DFT results

Calculations on CoCu3Sn6 [No. 14] with HSE06 hybrid DFT (remark: doubtful: it includes the strain energy of another functional's geometry) yield a ΔH_f of 0.12 eV atom⁻¹.
With DFT (PBEsol), we obtain for Ta2Ru3 [No. 139] an average DOS within approximately ±0.4 eV of the Fermi level of 0.698 states/eV per atom.
With r2SCAN meta-GGA, we obtain for TiMnRuSn [No. 216] (remark: doubtful: the cell isn't fully relaxed) an average DOS within approximately ±0.4 eV of the Fermi level of 0.913 states/eV per atom, a degree of spin polarisation around E_F of -26.81 % and a largest single-site spin moment (m_max) of 3.317 Bohr magnetons.
Calculations on Br substituting for F in RhF3 [Fd-3m] (1 in 24) with HSE06 hybrid DFT yield a calculated largest eigenvalue gap in the neighborhood of the Fermi level of 2.921 eV and a calculated gap between the highest occupied and lowest unoccupied levels of 2.921 eV.
Calculations on Al2Si2S3O3 [No. 1] with r²SCAN+D4 yield a harmonic average of the effective mass of holes over crystal directions of 1.246 m_e and a max. Γ phonon freq. (computed cell) of 878.4 1/cm.
Calculations on HfS2 [Fd-3m] with mBJ yield a calculated E_gap of 1.52 eV. In the lab, HfS2 (P-3m1) shows a band gap of 2.06 eV (20 K, transmittance and thermoreflectance).
Calculations on GdPd2Si [No. 62] with DFT (PBEsol) yield a longitudinal sound velocity v_l (polycrystalline) of 4.661 km s⁻¹, a polycrystalline transverse sound velocity of 2.347 km s⁻¹ and a θ_D from the mean sound velocity of 302.7 K.
With DFT (PBEsol), we obtain for Mg3ScRu2Ir2Zn4 [No. 8] an average DOS within approximately ±0.4 eV of the Fermi level of 0.525 states/eV per atom and an energy of mixing ΔE_mix (reference states: Mg2RuIrZn2 and Sc2RuIrZn2, both in space group Amm2) of -25.85 meV/atom.
Calculations on Ag8SbAs2 [No. 12] with HSEsol+SOC yield an average DOS within approximately ±0.4 eV of the Fermi level of 0.188 states/eV per atom.
With r2SCAN meta-GGA, we obtain for an In-for-Ge substitution (InGe) in GeSi5 [No. 3] (1 in 8) (remark: doubtful) a substitution energy of 1.28 eV.
With r²SCAN+SOC, we obtain for Y2PdGe (010) [No. 11] (12.8 Å film) (remark: doubtful: it includes the strain energy of another functional's geometry) a specific surface energy of 1.34 J/m^2.
With DFT-LDA, we obtain for a (110) thin film of Cr4Al (about 9 Å thick ({310} on the underlying cubic axes), with Mo for the outermost Cr) an average DOS within approximately ±0.2 eV of the Fermi level of 0.805 states/eV per atom.
With r²SCAN+rVV10, we obtain for FrPbCO3F [No. 187] a harmonic average of the effective mass of holes over crystal directions of 0.840 m_e.
Calculations on an Au-for-Hg substitution (AuHg) (next to 4 Te) in CdHg2STe2 [No. 44] (1 in 10) with r2SCAN meta-GGA yield a substitution energy of 0.80 eV.
With r²SCAN0, we obtain for a Ge-for-O substitution (GeO) (4-fold site) in fergusonite YNbO4 (1 in 16) a calculated largest eigenvalue gap in the neighborhood of the Fermi level of 2.470 eV and a calculated gap between the highest occupied and lowest unoccupied levels of 2.234 eV. In the lab, undoped YNbO4 (monoclinic fergusonite, C2/c) shows a band gap of 4.55 eV (powder, UV-vis diffuse reflectance).
Calculations on Hf5NbB4 [P4/m] with r2SCAN meta-GGA yield a calculated E_gap of 0.00 eV.
Calculations on a neutral Ga-site vacancy (VGa) (site 3 of 4) in In4Ga4As3Sb5 [No. 1] (32-atom cell, from the pure elements) with SG4 (remark: doubtful: it includes the strain energy of another functional's geometry) yield a defect formation enthalpy ΔH_f of 2.11 eV.
With HSE12, we obtain for B substituting for C (site 2 of 2) in Ti5C4N [R-3m] (1 in 16) an average DOS within approximately ±0.4 eV of the Fermi level of 0.111 states/eV per atom.
With r2SCAN meta-GGA, we obtain for Mg2RhAu (110) [No. 225] (8.9 Å film) an electron work function of 4.25 eV.
Calculations on Cd4ZnS5 [I-4] with DFT (PBEsol) yield an electron effective mass of 0.12 m_e.
Calculations on Mg3Si2 [No. 96] with HSE06 hybrid DFT (remark: doubtful: it includes the strain energy of another functional's geometry) yield a ΔH_f of -0.01 eV atom⁻¹.
With r²SCAN+rVV10+SOC, we obtain for a Pb-for-Sn substitution (PbSn) in SnGe5Si2 [No. 25] (1 in 4) a substitution energy of 0.64 eV.
With r2SCAN meta-GGA, we obtain for a Zr-for-Ti substitution (ZrTi) (13-fold site) in Ti4MnAu3 [No. 123] (25% Zr) a lattice constant a of 3.040 angstrom, a cell length c of 14.48 angstrom, a mean dopant–neighbour distance over the 13 closest atoms of 2.947 angstrom and a relative variation of the volume per atom of 4.788 %.
Calculations on NbMo5W [No. 6] with PET-MAD-S 1.6 (machine-learned potential) yield a bulk elastic modulus of 177 GPa.